DFT results

At the r2SCAN+rVV10 level, monoclinic Zr$_{2}$CoSi$_{2}$ (space group C2/m, monoclinic) shows a shear modulus μ of 108 GPa and a Young's modulus E of 266 GPa.
At the r2SCAN meta-GGA level, Sr2AuBi (space group Fm-3m) shows a shear modulus μ of 22 GPa and a Young's modulus E of 55 GPa.
At the DFT (PBEsol) level, trigonal Pt$_{2}$Ga$_{3}$ (space group P$\bar{3}$m1, trigonal) shows a shear modulus μ of 44 GPa and a Young's modulus E of 121 GPa.
At the r2SCAN meta-GGA level, NpNi2 (space group Fd-3m) shows a shear modulus μ of 51 GPa and a Young's modulus E of 135 GPa.
At the r2SCAN+rVV10 level, tetragonal AgIn$_{2}$AlSb$_{2}$Te$_{2}$ (space group P$\bar{4}$m2, tetragonal) shows a shear modulus μ of 19 GPa and a Young's modulus E of 50 GPa.
According to r2SCAN+rVV10, tetragonal RbGaTe$_{2}$ (space group I4/mcm, tetragonal) has a shear modulus μ of 14 GPa and a Young's modulus E of 35 GPa.
At the r2SCAN meta-GGA level, orthorhombic ZrNiSb (space group Pnma, orthorhombic) shows a shear modulus μ of 59 GPa and a Young's modulus E of 156 GPa.
According to r2SCAN meta-GGA, hexagonal Sc$_{2}$S (space group P6$_{3}$/mmc, hexagonal) has a shear modulus μ of 54 GPa and a Young's modulus E of 132 GPa.
According to r2SCAN meta-GGA, UNi4Pt (space group F-43m) has a shear modulus μ of 80 GPa and a Young's modulus E of 212 GPa.
At the r2SCAN+rVV10 level, monoclinic BiHg$_{4}$Se$_{2}$Cl$_{5}$ (space group P2$_{1}$/c, monoclinic) shows a shear modulus μ of 9 GPa and a Young's modulus E of 24 GPa.
According to r2SCAN+rVV10, Lu6UO12 (space group R-3) has a shear modulus μ of 64 GPa and a Young's modulus E of 170 GPa.
At the DFT (PBEsol) level, tetragonal YZrRu$_{2}$ (space group P4/mmm, tetragonal) shows a shear modulus μ of 69 GPa and a Young's modulus E of 182 GPa.
According to r2SCAN meta-GGA, Hf2ReAg (space group Fm-3m) has a shear modulus μ of 59 GPa and a Young's modulus E of 159 GPa.
According to r2SCAN+U, Bi2NiO6 (space group P42/mnm) has a shear modulus μ of 67 GPa and a Young's modulus E of 175 GPa.
At the r2SCAN+U+rVV10 level, orthorhombic CuC$_{4}$H$_{4}$O$_{4}$·H$_{2}$O (space group Pmn2$_{1}$, orthorhombic) shows a shear modulus μ of 12 GPa and a Young's modulus E of 32 GPa.
At the r2SCAN meta-GGA level, tetragonal Pd$_{8}$Se (space group I4/mmm, tetragonal) shows a shear modulus μ of 22 GPa and a Young's modulus E of 64 GPa.
At the r2SCAN meta-GGA level, orthorhombic Li$_{2}$Si$_{2}$O$_{5}$ (space group Ccc2, orthorhombic) shows a shear modulus μ of 53 GPa and a Young's modulus E of 130 GPa. As measured, it has a Young's modulus of 122 GPa (polycrystal, 295 K, ultrasonic resonance). As measured, Li2Si2O5 (amorphous) has a shear modulus of 30 GPa.
According to r2SCAN meta-GGA, tetragonal La$_{8}$SnBi$_{5}$ (space group I$\bar{4}$, tetragonal) has a shear modulus μ of 26 GPa and a Young's modulus E of 66 GPa.
According to r2SCAN+rVV10, triclinic BiGe$_{3}$Te$_{6}$ (space group P$\bar{1}$, triclinic) has a shear modulus μ of 14 GPa and a Young's modulus E of 34 GPa.
At the r2SCAN+rVV10 level, orthorhombic Mg$_{2}$GaSbN$_{4}$ (space group Pmn2$_{1}$, orthorhombic) shows a shear modulus μ of 74 GPa and a Young's modulus E of 189 GPa.
According to DFT-LDA, orthorhombic Zr$_{6}$O$_{2}$N (space group Pnnm, orthorhombic) has a shear modulus μ of 104 GPa and a Young's modulus E of 262 GPa.
At the r2SCAN+rVV10 level, orthorhombic Ca$_{2}$ScO$_{3}$ (space group Immm, orthorhombic) shows a shear modulus μ of 98 GPa and a Young's modulus E of 240 GPa.
According to r2SCAN+rVV10, monoclinic Ag$_{2}$C$_{6}$H$_{3}$O$_{4}$SBr·H$_{2}$O (space group P2$_{1}$/c, monoclinic) has a shear modulus μ of 9 GPa and a Young's modulus E of 24 GPa.
According to r2SCAN+rVV10, monoclinic La$_{2}$Bi$_{4}$O$_{9}$ (space group C2, monoclinic) has a shear modulus μ of 32 GPa and a Young's modulus E of 85 GPa.